Computed values

orthorhombic Ti2O (Pnnm), on the lattice of Zr2O by r2SCAN → average distance from each atom to its closest neighbor 2.189 Å, average distance from the Ti site to its 3 nearest neighbors 2.269 Å
orthorhombic SnS (Pnma) by PBEsol → unit-cell edge length a 11.12 Å, lattice parameter b 3.985 Å, c-axis length 4.223 Å, density 5.349 g/cm^3, average distance from each atom to its closest neighbor 2.626 Å, minimum first-shell coordination distance d_min of S 2.626 Å; vs experimental value: a = 3.98, b = 4.33, c = 11.18 Å (orthorhombic layered, on the paper's own axes), density = 5.08 g/cm³ (288 to 298 K)
tetragonal MgTiRu2 (P4/mmm) by r2SCAN → ab-plane electron-phonon resistivity at 300 K 14.53 uOhm cm, phonon-limited electrical resistivity ρc at 300 K 18.59 uOhm cm, EPC constant λ 0.530, electronic mean free path ℓ at 300 K 5.376 nm
Heusler NbRu2Al by PET-MAD-S 1.6 (machine-learned potential) → V/N 15 A^3/atom; vs experimental value: volume = 14.43 Å³/atom (diffraction)
rhombohedral Ba3La4Se9 (R3) by PBEsol → wavenumber of the lowest-lying optical phonon at the Brillouin zone centre (negative if imaginary) 45.61 cm⁻¹, relative permittivity εr (electronic contribution, averaged over directions) 6.094, static refractive index n(0) averaged over directions 2.469, birefringence Δn (ne − no) 0.105
orthorhombic HfNb2WP4 (Pmm2) by r2SCAN → heat of formation -1.0 eV atom⁻¹
zincblende MgSe by PBEsol+D3(BJ) → calculated Eg (direct) 2.669 eV; vs experimental value: band gap = 4.0 eV (zincblende)
tetragonal Bi2O2Te (I4/mmm), -0.8% biaxial strain in the (110) plane by MACE-MPA-0 (machine-learned potential) → energy difference ΔE with respect to the unstrained lattice 1.334 meV/atom, avg. in-plane stress (+ = tension) -1.315 GPa
WCu5 (R32), on the lattice of WPt5 by LAK → net magnetization 0.4 Bohr magnetons per atom
tetragonal K2BeO2 (I4/mmm) by MACE-MPA-0 (machine-learned potential) → Voigt–Reuss–Hill shear modulus 11.61 GPa, Young's modulus (Voigt–Reuss–Hill average) 31.01 GPa, elastic stiffness constant C11 50.06 GPa, elastic stiffness constant C12 20.32 GPa, elastic stiffness constant C13 18.29 GPa, elastic stiffness constant C33 71.03 GPa
tetragonal AgCuAl3 (I4mm) by PBEsol → V/N 15 A^3/atom
monoclinic K2Tl3InI6 (C2) by r2SCAN → heat of formation -1.1 eV atom⁻¹
PTeSe (C2/m) by PBEsol → N(E) within ~0.2 eV of EF 0.352 states/eV per atom
tetragonal Pd2Ge (I4/mmm) by MS0 → calculated E_gap 0.0 eV
HfZr3O8 (I-42m) by r2SCAN → heat of formation -3.7 eV atom⁻¹
trigonal Bi2Se3 (P-3m1) by rev-vdW-DF2 (remark: without LO-TO splitting) → highest-frequency Γ mode without LO–TO splitting 177 cm⁻¹; vs experimental value: Bi2Se3 (R-3m): highest zone-centre phonon = 173 cm⁻¹ (Raman)
tetragonal Heusler Rh2FeSb by HSE06 → N(E) within ~0.2 eV of EF 0.251 states/eV per atom, spin polarization around the Fermi energy -4.68 %, highest spin moment of any atom 3.360 μ_B
monoclinic HgPb2Sn3Te6 (C2/m) by PET-OMat-S (machine-learned potential) → heat of formation -0.3 eV atom⁻¹
orthorhombic TaNb2Co2Mo (Cmmm) by HSE06 → V/N 15 A^3/atom
Ba2LaRuO6 (R-3), -1% uniaxial strain along [0001] by PBEsol (remark: not the ground state) → V/N 15 A^3/atom; vs experimental value: unstrained Ba2LaRuO6 (P-1): volume = 15.59 Å³/atom (diffraction)
tetragonal TaNi5Al4 (P4/mmm) by r2SCAN → N(E) within ~0.2 eV of EF 0.541 states/eV per atom
Ga2Se2Te (I41md), +4.5% biaxial strain in the (100) plane by r2SCAN → V/N 31 A^3/atom; vs experimental value: unstrained Ga2Se2Te (I41md): volume = 28.26 Å³/atom (diffraction)
hexagonal BaAuO2 (P6_3/mmc), +2.25% shear strain between [0001] and [11-20] by HSE06 → calculated E_gap 0.0 eV
cubic Hf3ZrC (Pm-3m) by MACE-MPA-0 (machine-learned potential) → V/N 19 A^3/atom
tetragonal ZrNi2Cu (I4/mmm) by LAK → N(E) within ~0.2 eV of EF 0.432 states/eV per atom, average band velocity magnitude at EF 4.390 10⁵ m/s
chalcopyrite ZnSiP2, -3% uniaxial strain along [110] by PBEsol → energy difference ΔE with respect to the unstrained lattice 7.841 meV/atom, longitudinal stress in uniaxial tension (+) or compression (−) -4.528 GPa
orthorhombic Hf2TaAlC4 (Pmmm) by SevenNet-l3i5 (machine-learned potential) → incompressibility 238 GPa
LaZrTaO6 (P-31c) by MVS → me* 1.86 m0
monoclinic Pd5AuAg2 (P2/m) by PBEsol → incompressibility 177 GPa
tetragonal In4NPAs2 (P-42m) by HSE06 → elastic stiffness constant C33 105.6 GPa, elastic stiffness constant C44 41.72 GPa, isotropic Poisson ratio (VRH) 0.303, empirically estimated Vickers hardness 5.064 GPa, longitudinal acoustic velocity (polycrystalline average) 4.578 km s⁻¹, transverse wave speed cT in a polycrystalline solid 2.434 km s⁻¹
triclinic PdSe2Br2Cl4 (P-1), at 2 GPa by rVV10 → wavenumber of the lowest-lying optical phonon at the Brillouin zone centre (negative if imaginary) 45.13 cm⁻¹
orthorhombic Sc2TiPd3 (Cmmm) by r2SCAN → V/N 17 A^3/atom